Simulation summary

Calculations on LaPtPd2Ga2 (space group Cmmm) (-3.6% biaxial strain in the (010) plane) with PET-OMat-S (machine-learned potential) yield a volume of 18.0 Å³ per atom.

Calculations on In6Al2O (space group Fm-3m) with vdW-DF2 yield a volume of 28.8 Å³ per atom.

With optB88-vdW, we obtain for Mg2AuCu3 (space group R-3m) a volume of 15.5 Å³ per atom.

Calculations on Mn2CoAl3 (space group P4/mmm) (-1.5% biaxial strain in the (001) plane) with PBEsol yield a volume of 12.1 Å³ per atom.

Calculations on CdZn3Se4 (space group I-42m) with PBEsol yield a volume of 23.7 Å³ per atom.

With PBEsol, we obtain for Na2InGaTe4 (space group Amm2) a volume of 35.6 Å³ per atom.

With PBEsol, we obtain for BaCaMg2Bi4 (space group Imma) a volume of 31.2 Å³ per atom.

Calculations on SnHg3Se4 (space group I-42m) (+1% uniaxial strain along [100]) with MACE-MPA-0 (machine-learned potential) yield a volume of 33.3 Å³ per atom.

With PBEsol, we obtain for MgLu3Rh3Cu2 (space group Amm2) (-1.6% biaxial strain in the (001) plane) a volume of 17.3 Å³ per atom.

Calculations on PtPdGeSi (space group Pm) (-1% uniaxial strain along [001]) with SevenNet-l3i5 (machine-learned potential) yield a volume of 16.1 Å³ per atom.

With PET-MAD-S 1.6 (machine-learned potential), we obtain for Ru2Ni3Al3Si2 (space group Amm2) (+1% biaxial strain in the (001) plane) a volume of 12.2 Å³ per atom.

With PBEsol, we obtain for BaZnGa2Ge (space group F222) (F222 order) a volume of 21.7 Å³ per atom.

Calculations on Si7C (space group Pm) with r2SCAN yield a volume of 17.3 Å³ per atom.

With PET-MAD-S 1.6 (machine-learned potential), we obtain for Nb3MoN2 (space group P3m1) a volume of 13.3 Å³ per atom.

With PBEsol, we obtain for Zr3MoCo2Cu2 (space group P4mm) a volume of 15.3 Å³ per atom.

Calculations on PtAuAg10 (space group Cm) (-0.8% uniaxial strain along [010]) with PET-MAD-S 1.6 (machine-learned potential) yield a volume of 17.2 Å³ per atom.

With PET-OMAD-S (machine-learned potential), we obtain for Ta8Ru (space group I4/mmm) (+1.5% biaxial strain in the (100) plane) a volume of 17.3 Å³ per atom.

With r2SCAN, we obtain for Mn2PtPdNi2 (space group P4/mmm) (at 4 GPa) a volume of 13.1 Å³ per atom.

With SOGGA, we obtain for Ti5Mo4Ru (space group P4/mmm) a volume of 14.9 Å³ per atom.

With MACE-MPA-0 (machine-learned potential), we obtain for MnAu2Ga (space group Fm-3m) a volume of 16.8 Å³ per atom.

With PBEsol, we obtain for Ti4RuPt (space group P4/mmm) a volume of 15.1 Å³ per atom.

With SevenNet-l3i5 (machine-learned potential), we obtain for Sr2Au3AlGe4 (space group P-4m2) a volume of 22.0 Å³ per atom.

Calculations on Zr3TiSe (space group Pm-3m) with r2SCAN yield a volume of 24.3 Å³ per atom.

Calculations on InAl5P3Sb3 (space group P3m1) with PET-OMat-S (machine-learned potential) yield a volume of 26.1 Å³ per atom.

With PBEsol, we obtain for η-AuSn4 (space group Ccce) (started as Aea2) a volume of 24.9 Å³ per atom. In experiments on AuSn4 (Aea2), the volume is 24.84 Å³/atom (diffraction).

Calculations on cubic BaTiO3 (space group Pm-3m) (at 4 GPa) with r2SCAN yield a volume of 12.5 Å³ per atom. Experimentally, BaTiO3 (Pm-3m) at ambient pressure has a volume of 12.86 Å³/atom (diffraction).

Calculations on In2Si (space group Fm-3m) with WC yield a volume of 24.5 Å³ per atom.

Calculations on RuNiPd4 (space group Amm2) with r2SCAN yield a volume of 14.4 Å³ per atom.

Calculations on CoCuAl5 (space group R3m) with PBEsol yield a volume of 14.2 Å³ per atom.

Calculations on BaScAl2O6 (space group R-3) with PBEsol yield a volume of 14.0 Å³ per atom.

With PBEsol, we obtain for ZnB2SiO6 (space group R-3) a volume of 8.2 Å³ per atom.

With r2SCAN, we obtain for Heusler NbCo2Al a volume of 13.1 Å³ per atom.